First-principles data

When Al2As2GaP in P3m1 (-0.5% [0001] uniaxial strain) is calculated with HSE06@PBE, the calculated VBM–CBM gap is 1.9 eV. When HfTiN2 in P4/mmm (-0.8% uniaxial strain along [110]) is calculated with GGA-PBEsol, the average transverse strain is 0.118 %. We ran GGA-PBEsol on barium aluminum tantalate (Ba2AlTaO6) in P4/mmm and found that its cell parameter a is 3.997 angstrom, its lattice parameter c is 7.997 angstrom, its density is 7.519 g/cm^3, its average nearest-neighbor distance is 2.130 angstrom, its minimum distance from Ta to its nearest neighbors is 1.972 angstrom and its maximum first-shell bond length around tantalum is 1.999 angstrom. When cuprite-type silver(I) oxide (+0.75% [110] uniaxial strain) is calculated with PET-MAD-S 1.6 (machine-learned potential) (remark: without LO-TO splitting), the top zone-centre optical mode is 546 1/cm. Measurements on unstrained Ag2O (Pn-3m) find a highest zone-centre phonon of 540 cm⁻¹ (powder, 300 K, far-infrared absorption). We ran GGA-PBE on O8Ta2TiY in C2 (remark: without LO-TO splitting) and found that its top zone-centre optical mode is 776 1/cm. When ScBiAl2O6 in R3 is calculated with GGA-PBEsol, the cell volume per atom is 10 A^3/atom. When rock-salt titanium mononitride in Fm-3m is calculated with GGA-PBE, the elastic stiffness constant C44 is 163.2 GPa, the Hill-averaged Poisson ratio is 0.228, the speed of sound (longitudinal, polycrystalline) is 9.924 km/s, the vt (polycrystal) is 5.892 km/s and the Debye temperature from elastic constants is 914.6 K. Measurements on it find a C44 of 163 GPa (cubic), a Poisson's ratio of 0.22 (ceramic), a longitudinal speed of sound of 9.4 km/s (Brillouin scattering), a transverse speed of sound of 5.72 km/s (Brillouin scattering) and a Debye temperature of 636 K (rock-salt (B1)). We ran GGA-PBEsol on diamond cubic tin and found that its DOS within ~0.2 eV of EF is 0.063 states/eV per atom, its arithmetic mean of the Voigt and Reuss shear moduli is 22.38 GPa, its VRH Young's modulus is 57.13 GPa, its elastic stiffness constant C11 is 63.49 GPa, its elastic stiffness constant C12 is 32.09 GPa and its elastic stiffness constant C44 is 28.38 GPa. As measured, it has a C11 of 69 GPa (inelastic neutron scattering), a C12 of 29.3 GPa (semiconducting form) and a C44 of 36.2 GPa (gray tin, 300 K). As measured, Sn (I41/amd) has a shear modulus of 20.8 GPa. As measured, Sn (tetragonal, I41/amd) has a Young's modulus of 49.9 GPa. When an isolated sheet of GST124 (GeSb2Te4) (+0.75% in-plane biaxial strain) is calculated with GGA-PBEsol (remark: doubtful), the ionisation energy is 5.1 eV. We ran SCAN on Pb3HgVP4 in P-43m (at 6 GPa) and found that its calculated VBM–CBM gap is 0.0 eV. When Ag5InSnSb in Pmm2 is calculated with PW91, the formation energy per atom is 0.1 eV atom⁻¹. We ran GGA-PBEsol on Co5CuO8 in F-43m (remark: doubtful) and found that its formation energy per atom is -1.0 eV atom⁻¹.